Calculated properties

* TiAs<sub>2</sub> [P6<sub>4</sub>22, No. 181]: DFT (PBEsol) (remark: doubtful) N(E) within ~0.2 eV of E<sub>F</sub> 0.513 states/eV per atom
* ordered In<sub>0.5</sub>Al<sub>1.5</sub>NP [P3m1, No. 156]: AM05 N(E) within ~0.2 eV of E<sub>F</sub> 0.097 states/eV per atom
* Pd, (110) plane strained biaxially by +1.6%: DFT (PBEsol) N(E) within ~0.2 eV of E<sub>F</sub> 2.226 states/eV per atom, average v<sub>F</sub> 2.954 10⁵ m/s, Drude ħω_p (rms average over x, y and z) 7.388 eV, ⟨ρλ⟩ (orientational average) 4.164 10⁻¹⁶ Ω m², energy relative to the unstrained structure 6.251 meV/atom, mean in-plane normal stress in the tension-positive convention 4.405 GPa; vs experimental value: unstrained Pd (Fm-3m): plasma energy = 5.5 eV
* Zr<sub>3</sub>C<sub>2</sub>N [I4/mmm, No. 139]: SCAN N(E) within ~0.2 eV of E<sub>F</sub> 0.208 states/eV per atom
* Co<sub>2</sub>ReTi<sub>3</sub> [P4/mmm, No. 123]: HISS N(E) within ~0.2 eV of E<sub>F</sub> 0.431 states/eV per atom
* Ta<sub>2</sub>Se [P4/nmm, No. 129], +2.4% uniaxial strain parallel to [100]: HSE06+D3(BJ) N(E) within ~0.2 eV of E<sub>F</sub> 0.390 states/eV per atom, energy relative to the unstrained structure 6.274 meV/atom, uniaxial stress σ (positive in tension) 4.468 GPa
* AlBNP [Pmm2], -2.4% uniaxial strain along [001]: hybrid DFT (HSE06) N(E) within ~0.2 eV of E<sub>F</sub> 0.136 states/eV per atom
* Nb, +0.75% uniaxial strain parallel to [001]: vdW-DF2 N(E) within ~0.2 eV of E<sub>F</sub> 1.722 states/eV per atom, average v<sub>F</sub> 5.017 10⁵ m/s, Drude ħω_p (rms average over x, y and z) 8.587 eV, Drude plasma frequency for light polarized in the basal plane 8.615 eV, unscreened plasma frequency along c 8.530 eV, ⟨ρλ⟩ (orientational average) 4.117 10⁻¹⁶ Ω m²; vs experimental value: unstrained Nb (Im-3m): plasma energy = 7.21 eV (from infrared Drude fit, optical), plasma energy = 7.91 eV (from infrared Drude fit, optical), product of resistivity and mean free path = 3.72 10⁻¹⁶ Ω m² (the material constant of Mayadas et al.)
* La2CoNiO6 [R-3], +1.2% shear strain between [11-20] and [1-100]: DFT (PBEsol) N(E) within ~0.2 eV of E<sub>F</sub> 0.637 states/eV per atom, spin polarization around the Fermi energy -55.96 %, maximum site-projected spin moment 0.922 μB
* V<sub>3</sub>TaCN [Cm, No. 8]: DFT (r2SCAN) (remark: doubtful: the cells may differ in a second way, such as a distortion that only some of them made, so their differences needn't come from the stated change) N(E) within ~0.2 eV of E<sub>F</sub> 0.557 states/eV per atom, Drude ħω_p (rms average over x, y and z) 4.027 eV, ⟨ρλ⟩ (orientational average) 11.97 10⁻¹⁶ Ω m²
* V<sub>2</sub>WC<sub>3</sub> [Amm2, No. 38]: WC N(E) within ~0.2 eV of E<sub>F</sub> 0.769 states/eV per atom, spin polarization around the Fermi energy -3.04 %, maximum site-projected spin moment 0.294 μB
* AgPd<sub>2</sub>Hf [P4/mmm, No. 123]: AM05 N(E) within ~0.2 eV of E<sub>F</sub> 0.726 states/eV per atom, average v<sub>F</sub> 4.006 10⁵ m/s
* A15 Nb<sub>3</sub>Ge: DFT (r2SCAN) N(E) within ~0.2 eV of E<sub>F</sub> 1.361 states/eV per atom
* AgBa<sub>2</sub> [Amm2, No. 38]: MS-B86bl N(E) within ~0.2 eV of E<sub>F</sub> 0.914 states/eV per atom, average v<sub>F</sub> 3.314 10⁵ m/s
* Pb<sub>3</sub>SnGe<sub>4</sub> [P3m1, No. 156]: DFT (r2SCAN) N(E) within ~0.2 eV of E<sub>F</sub> 0.229 states/eV per atom
* Al<sub>3</sub>CoTa<sub>2</sub> [R-3m, No. 166], [11-20] axis strained by +1%, remaining dimensions unchanged: TM N(E) within ~0.2 eV of E<sub>F</sub> 0.788 states/eV per atom, energy relative to the unstrained structure 1.501 meV/atom, uniaxial stress σ (positive in tension) 3.336 GPa